{"formula": "NbTe4", "sg": "P4/mcc", "experimental value": "volume 28.88 Å³/atom (diffraction)", "xc": "r²SCAN", "volume [Å³/atom]": 30.2}
{"formula": "W₃GeSi₅", "sg": "Cm, #8", "xc": "PET-MAD-S 1.6 (machine-learned potential)", "volume [Å³/atom]": 13.6}
{"formula": "KCoNiIn₉", "sg": "P6̄m2, #187", "xc": "r²SCAN+rVV10", "volume [Å³/atom]": 23.3}
{"formula": "CdZnS₂", "sg": "P6₃mc, #186", "xc": "GGA-PBE", "volume [Å³/atom]": 23.1}
{"formula": "CuSnO₂", "sg": "P4mm, #99", "xc": "PBE+D3", "volume [Å³/atom]": 15.8}
{"formula": "VCo₂Sn", "sg": "Fm3̄m, #225", "experimental value": "volume 13.46 Å³/atom (diffraction)", "xc": "PET-OMat-S (machine-learned potential)", "volume [Å³/atom]": 13.6}
{"formula": "Al₃BP₄", "sg": "P4̄3m, #215", "xc": "GGA-PBEsol", "volume [Å³/atom]": 18.0}
{"formula": "MgZnGe2O4", "sg": "Pm", "xc": "GGA-PBEsol", "volume [Å³/atom]": 13.9}
{"formula": "Pb₄Se₃S", "sg": "Pm3̄m, #221", "xc": "PET-OMAD-S (machine-learned potential)", "volume [Å³/atom]": 27.8}
{"formula": "Zn₃Sb₂P₄", "sg": "P4̄3m, #215", "xc": "GGA-PBE", "volume [Å³/atom]": 24.2}
{"formula": "GaAlNAs", "sg": "P3m1, #156", "xc": "PET-OMat-S (machine-learned potential)", "volume [Å³/atom]": 16.5}
{"formula": "AuCuSn₂", "sg": "Pnnm, #58", "xc": "GGA-PBE", "volume [Å³/atom]": 21.7}
{"formula": "CoPdNi₂", "sg": "C2/m, #12", "xc": "EAM (force field)", "volume [Å³/atom]": 12.1}
{"formula": "Ca₄SiI₃Br", "sg": "P4̄3m, #215", "xc": "PET-OMAD-S (machine-learned potential)", "volume [Å³/atom]": 39.4}
{"formula": "CdCl2", "sg": "Pnnm", "experimental value": "CdCl2 (R-3m): volume 24.94 Å³/atom (diffraction)", "xc": "DFT-LDA", "volume [Å³/atom]": 23.5}
{"formula": "orthorhombic nickel germanide", "sg": "Pnma, #62", "experimental value": "volume 13.40 Å³/atom (diffraction)", "xc": "SevenNet-l3i5 (machine-learned potential)", "volume [Å³/atom]": 13.6}
{"formula": "In₂AsSb", "sg": "P3m1, #156", "xc": "PET-OMat-S (machine-learned potential)", "volume [Å³/atom]": 33.1}
{"formula": "Si₃C₂Ge", "sg": "I4̄m2, #119", "xc": "MACE-MPA-0 (machine-learned potential)", "remark": "doubtful: it relaxed to a cell whose proportions differ from the given one's by over 8%", "volume [Å³/atom]": 13.3}
{"formula": "GaAl₂As₃", "sg": "Imm2, #44", "xc": "r²SCAN", "volume [Å³/atom]": 22.8}
{"formula": "SnBiSbTe₄", "sg": "R3m, #160", "xc": "DFT-LDA", "volume [Å³/atom]": 31.5}
{"formula": "magnesium germanium phosphide (MgGeP₂)", "sg": "I4̄2d, #122", "xc": "CHGNet 0.3.0 (machine-learned potential)", "volume [Å³/atom]": 22.6}
{"formula": "Ba2SrZr2Nb2O12", "sg": "R-3m", "xc": "SevenNet-l3i5 (machine-learned potential)", "volume [Å³/atom]": 14.9}
{"formula": "LiSbS₂", "sg": "P2₁/m, #11", "xc": "PW91", "volume [Å³/atom]": 21.8}
{"formula": "Na2O", "sg": "Fm-3m", "experimental value": "volume 14.25 Å³/atom (diffraction)", "xc": "SevenNet-l3i5+D3(BJ) (machine-learned potential)", "volume [Å³/atom]": 13.8}
{"formula": "MgZnSe₂", "sg": "P4̄m2, #115", "xc": "PET-OMAD-S (machine-learned potential)", "volume [Å³/atom]": 24.2}
{"formula": "CsAuICl₂", "sg": "Fmmm, #69", "xc": "GGA-PBE", "volume [Å³/atom]": 37.8}
{"formula": "gamma-copper(I) iodide", "experimental value": "volume 27.74 Å³/atom (diffraction)", "xc": "PET-MAD-S 1.6 (machine-learned potential)", "volume [Å³/atom]": 27.2}
{"formula": "GaAl₄Sb₅", "sg": "Imm2, #44", "xc": "PET-OMat-S (machine-learned potential)", "volume [Å³/atom]": 30.2}
{"formula": "Ga₂SeS", "sg": "Pmn2₁, #31", "xc": "GGA-PBE", "volume [Å³/atom]": 25.6}
{"formula": "Ga₂AlAs₂Sb", "sg": "Cm, #8", "xc": "PET-OMat-S (machine-learned potential)", "volume [Å³/atom]": 25.7}
{"formula": "Zn3STe2", "sg": "Cm", "xc": "GGA-PBE", "volume [Å³/atom]": 26.2}
{"formula": "HfV₃Si₄Ge₄", "sg": "C222, #21", "xc": "SevenNet-0 (machine-learned potential)", "volume [Å³/atom]": 14.6}